CdGa2Se4 (space group C2221); r2SCAN+rVV10; bulk modulus B_0 37 GPa [measured: CdGa2Se4 (I-4): bulk modulus = 41.5 GPa (experimental value quoted from Grzechnik et al.)]
O12Si3V2Y2 (space group I41/acd); r2SCAN+U; ρ 4.29 g/cc; formation energy with respect to competing phases 38 meV/atom
MnO5Se (space group C2/c); r2SCAN+U+rVV10; atomic volume 11.8 Å3/atom
Cu5Si (space group P21); r2SCAN; magnetic moment per atom 0.00 μB per atom
ZnAl31As31Po (space group Cm); r2SCANh; atomic volume 23.0 Å3/atom
Ga11Li5Sb6Se12Si (space group P1); r2SCAN+rVV10; magnetic moment per atom 0.00 μB per atom
N5Ru2Zr8(110) surface (space group P4/mmm); r2SCAN; electron work function 3.21 eV
O7PbV2 (space group Pa-3); r2SCAN; E_form -2.00 eV atom⁻¹
AsMo4Se23Ta8 (space group P1); r2SCAN+rVV10; E_form -0.84 eV atom⁻¹
LiMgO4Sb (space group P4122); r2SCAN; bulk modulus B_0 119 GPa
C2Hf4Pb2Zn (space group R3m); r2SCAN; ρ 11.55 g/cc; crystal binding energy relative to isolated atoms 5.84 eV atom⁻¹; total density of states (TDOS) at E_F 0.714 per eV per atom
AsP (space group Pnnm); r2SCAN+rVV10; atomic volume 22.0 Å3/atom
monoclinic wolframite NbO4Sc; HSE06; magnetic moment per atom 0.00 μB per atom
Ga3Mo2S7 (space group P-6); G0W0 from r2SCAN; calculated E_g^G₀W₀ 2.06 eV
Co3CuSi4 (space group R3); r2SCAN; E_form -0.27 eV atom⁻¹
Mo4Ta3W5(221) surface (space group C2/m); r2SCAN; electron work function 4.69 eV
MoTe4W (space group Cm); vdW-DF-cx; E_form -0.16 eV atom⁻¹
Ge2Ho2In (space group P4/mbm); r2SCAN; elastic shear modulus 34 GPa; Young's modulus (Y) 88 GPa
Cd10Mg4SnTe16 (space group I-42m); r2SCAN+rVV10; atomic volume 34.6 Å3/atom
BaSnGe3O9 (space group P-6c2); r2SCAN; E_form -2.07 eV atom⁻¹
AlGdO3 (space group P63/mmc); PBEsol, at the ground state's structure; estimated depth of the Ce³⁺ 5d level below the conduction band edge -0.37 eV
La2Au (space group Pnma), (112) surface; PBEsol; electron work function 3.07 eV
B2C8CuN8 (space group C2/m); r2SCAN+rVV10; exfoliation energy 25.7 meV/Å²; non-dispersion part of the exfoliation energy 14.2 meV/Å²
Cd15SnTe16 (space group I-43m); r2SCAN; E_form -0.52 eV atom⁻¹
NbNi6Zr (space group Pmm2); PBEsol; magnetic moment per atom 0.00 μB per atom
Al2FeSi2W (space group F222); r2SCAN; calculated E_g^dir 1.08 eV
Cl16InK15O8Rb16(100) surface (space group Cm); r2SCAN+rVV10; E_surf 0.26 J m-2
LaMgCu (space group P-62m); r2SCAN; elastic shear modulus 15 GPa; Young's modulus (Y) 42 GPa
LiSr3AlSb2Se2 (space group P21/c); an optimally tuned hybrid with spin-orbit coupling; calculated E_gap 1.60 eV
Ga2Ru (space group Fddd); the study of doping limits (r2SCAN, against HSE06's band edges); Fermi-level limit for hole doping, measured upward from the top of the valence band -1.07 eV; n-type doping limit below the conduction band minimum 0.13 eV
CsScTe2 (space group P63/mmc); r2SCAN+rVV10; ρ 5.07 g/cc; formation energy with respect to competing phases -35 meV/atom; crystal binding energy relative to isolated atoms 3.97 eV atom⁻¹
F18Nb3Ni(10-10) surface (space group P-3c1); HSE06, as a correction to r2SCAN+rVV10 (remark: the crystal distorts in a learned potential); E_vac − E_VBM (HSE06) 11.42 eV; E_vac − E_CBM (HSE06, most stable face) 8.05 eV